As measured, Si (Fd-3m) has a volume of 20.02 Å³/atom (diffraction).
Q: What does GGA-PBEsol give for diamond cubic Si?
A: The V/N is 20.1 A^3/atom.

In the lab, unstrained Pt (Fm-3m) shows a volume of 15.09 Å³/atom (diffraction).
Q: What does TM give for Pt [R-3m] (+2% equibiaxial strain in (0001))?
A: The V/N is 15.3 A^3/atom.

Task: estimate the MACE-MPA-0 (machine-learned potential) result for Mo4GeC2As [P-6m2].
Answer: isotropic shear modulus μ (Hill approximation) 96.22 GPa, polycrystalline Young's modulus (Hill) 254.1 GPa, second-order elastic constant C11 354.7 GPa, second-order elastic constant C12 159.8 GPa, second-order elastic constant C13 187.2 GPa and second-order elastic constant C33 341.7 GPa

Task: estimate the PET-OMat-S (machine-learned potential) result for Ag3AlS4 [Amm2].
Answer: relative energy vs. I-42m ordering 13.15 meV/atom

Q: What does r²SCAN give for Mo4Co3Ir [Pmm2] (at 4 GPa)?
A: The first-shell Mo bond distance (max.) is 2.737 Å and the volume strain εV is -1.337 %.

Q: What does DFT-LDA give for ZrOs2Sn [Fm-3m]?
A: The V/N is 16.5 A^3/atom.

Task: estimate the HSE06+D3(BJ) result for C15H10O2 [P-1].
Answer: lowest zone-centre optic mode frequency (negative when imaginary) 36.08 cm⁻¹

Q: What does HSE give for Fe2Ir4Cu3 [C2/m]?
A: The density of states within about 0.2 eV of the Fermi energy is 0.441 states/eV per atom, the DOS spin polarization near EF is -7.84 % and the maximum local spin moment is 3.483 μ_B.